Computed values

InGa3N4 (Pm), uniaxially strained by +2% along [010]
functional: DFT (PBE)
remark: doubtful
static dielectric constant: 13.3

Hf3GeO8 (P-43m)
functional: DFT (PBEsol)
remark: doubtful: two programs disagree under PBEsol
static dielectric constant: 20.2

niobium pentoxide (Nb2O5) (Pbam), [010] axis strained by +1%, remaining dimensions unchanged
functional: DFT (PBEsol)
static dielectric constant: 19.2
observed: unstrained Nb2O5 (amorphous): static permittivity 41.4 (ac value)

ZrGeSi4N8 (Pm)
functional: DFT (PBE)
static dielectric constant: 10.1

titanium tetrachloride (TiCl4) (P2/c)
functional: PBE+D3(BJ)
static dielectric constant: 7.1

lanthanum aluminate (LaAlO3) (P3m1)
functional: DFT (PBEsol)
static dielectric constant: 24.1
observed: LaAlO3 (phase not stated): static permittivity 25

Ga2ScN3 (P63mc)
functional: DFT (PBE)
static dielectric constant: 12.3

matlockite-type SrFBr, +3.6% [001]/[110] shear strain
functional: DFT (PBEsol)
static dielectric constant: 9.1

Pb2ZrTiO6 (P4mm)
functional: DFT (PBE)
static dielectric constant: 153.1
observed: PbZr0.5Ti0.5O3 (tetragonal perovskite, mainly c-axis oriented, slight rhombohedral content, P4mm): static permittivity 250 (film, along c, 300 K, LCR meter)

rocksalt magnesium sulfide
functional: DFT (PBE)
static dielectric constant: 16.3
observed: static permittivity 11 (rock salt)

alpha-silicon nitride
functional: r²SCAN+D4
static dielectric constant: 7.7
observed: static permittivity 7.68 (α, CVD, at 35 GHz, density 3.15 g/cm3)

WMoS2Se2 (P-6m2), -3% biaxial strain parallel to (0001)
functional: PBE+D3(BJ)
static dielectric constant: 13.5

Ba2TiSnO6 (Fm-3m)
functional: DFT (LDA)
static dielectric constant: 27.0

chlorargyrite (silver chloride), at the lattice parameters of NaCl
functional: DFT (PBEsol)
static dielectric constant: 21.8
observed: unstrained AgCl (cerargyrite, Fm-3m): static permittivity 12.3

rocksalt lithium hydride, +2% biaxial strain parallel to (001)
functional: DFT (PBEsol)
static dielectric constant: 15.4
observed: unstrained LiH (Fm-3m): static permittivity 12.9 (298 K, 7Li isotope)

α-HGaO2 (Pnma)
functional: DFT (PBEsol)
static dielectric constant: 11.6